First-principles data

## ferroelectric LiNbO3 [R3c], (11-20) surface, 7.8 Å film
PBE results
average nearest-neighbour interatomic distance: 1.879 Å
height difference between the highest and lowest nuclei in the film: 8.156 Å
shortest interatomic distance d_min: 1.770 Å

## chromium disilicide (CrSi2) [I4/mmm], tantalum dopant on a chromium site, 1 out of 9
r²SCAN results
mean density of states in a window of roughly ±0.4 eV centred on E_F: 0.195 states/eV per atom

## arsenopyrite iron arsenic sulfide
HSE06 results
theoretical smallest valence-to-conduction band gap at the same k-point: 1.736 eV
experiment: band gap = 0.78 eV

## α-cristobalite-like carbon dioxide(100) slab, thickness t = 6.0 Å
LDA results
theoretical E_g: 4.59 eV

## TiCrS4 [P2/m], sheet, 2 layers
rev-vdW-DF2 results
mean density of states in a window of roughly ±0.2 eV centred on E_F: 0.341 states/eV per atom
DOS spin polarization near E_F: 74.20 %
max. atomic spin moment m_s: 2.176 μ_B

## δ′-niobium nitride [P63/mmc], bismuth dopant on a niobium site, 1 out of 18
PBE results
unit-cell edge length a: 3.010 Å
c-axis lattice parameter: 5.615 Å
average nearest-neighbor distance at the 6-coordinate dopant site: 2.426 Å
atomic volume change ΔΩ/Ω_0: 2.660 %

## TaPtSe4 [P-3m1], phosphorus dopant on a selenium site (next to 3 Pt), 1 out of 16
r²SCAN results
mean density of states in a window of roughly ±0.4 eV centred on E_F: 0.411 states/eV per atom

## Sc2GaN3 [P-3m1]
revTPSS results
theoretical E_g: 0.80 eV

## ZrTi2N3 [P-3m1], niobium dopant on a zirconium site, 11.1% Nb doping
r²SCAN results
unit-cell edge length a: 3.078 Å
c-axis lattice parameter: 7.555 Å
average nearest-neighbor distance at the 6-coordinate dopant site: 2.258 Å
atomic volume change ΔΩ/Ω_0: -0.457 %

## Si3As3N(0001) slab [P63/m], thickness t = 9.6 Å
PBE+D3 results
ionization potential (IP): 5.20 eV

## NbWSe2Te2 [P3m1], chlorine dopant on a selenium site (next to 3 Nb), 1 out of 8
PBE+D3(BJ) results
substitutional energy: -0.88 eV

## D022-TiGa3 [I4/mmm], (100) surface, 3.8 Å film
SCAN results
work function Φ: 4.23 eV

## potassium hexafluoronickelate(IV) (K2NiF6) [Fm-3m]
r²SCAN results
V/N: 14.3 A^3/atom

## YSc4N5 [I4/m], oxygen dopant on a nitrogen site (next to 4 Sc and 2 Y), 5% O doping
r²SCAN results
unit-cell edge length a: 7.257 Å
c-axis lattice parameter: 4.594 Å
average nearest-neighbor distance at the 6-coordinate dopant site: 2.348 Å
atomic volume change ΔΩ/Ω_0: -0.346 %

## Pd3PtSe8 [R-3]
PBEsol results
V/N: 19.3 A^3/atom

## Th2Co3Au [P-6m2]
PET-OMat-S (machine-learned potential) results
maximum phonon frequency at Γ (simulation cell): 263.3 cm^-1

## silica (SiO2) [C2221], (110) surface plane, thickness t = 4.4 Å
HSE06@PBE results
theoretical E_g: 7.47 eV
experiment: bulk SiO2 (phase not stated): band gap = 9.0 eV (300 K)

## zirconia (ZrO2), (100) slab, ≈10 Å thick, O → Se substitution at the outermost O sites
TPSS results
ionization potential (IP): 5.76 eV

## TiCoNiSi2(100) slab [I-4m2], thickness t = 7.1 Å
LDA results
work function Φ: 4.62 eV

## In2GaAsSb2(010) slab [Imm2], thickness t = 13.5 Å
PBEsol results
remark: doubtful: it includes the strain energy of another functional's geometry
surface energy per unit area: 0.47 J/m2

## ordered FeS0.5Se0.5 [P4mm], 2D sheet, 2 ML
LDA results
remark: doubtful
mean density of states in a window of roughly ±0.2 eV centred on E_F: 0.641 states/eV per atom

## TiGeSi2N4O2 [P1]
MACE-MPA-0+D3(BJ) (machine-learned potential) results
Hill-averaged shear modulus G_H: 47.20 GPa
Young's modulus (Voigt–Reuss–Hill average): 110.4 GPa
maximum phonon frequency at Γ (simulation cell): 867.2 cm^-1
alloy formation enthalpy from the Cc parent compounds GeSiN2O and TiSiN2O: 24.97 meV atom⁻¹
ν (Hill average): 0.170
polycrystalline longitudinal sound velocity: 5.952 km s⁻¹

## cubic sodium selenoantimonate [I-43m]
PET-OMat-S (machine-learned potential) results
V/N: 27.0 A^3/atom
experiment: volume = 26.38 Å³/atom (diffraction)

## ZrTiN2 [R-3m], O substituting for N (next to 3 Ti and 3 Zr), 1 in 16
PBEsol+U results
mean density of states in a window of roughly ±0.4 eV centred on E_F: 0.377 states/eV per atom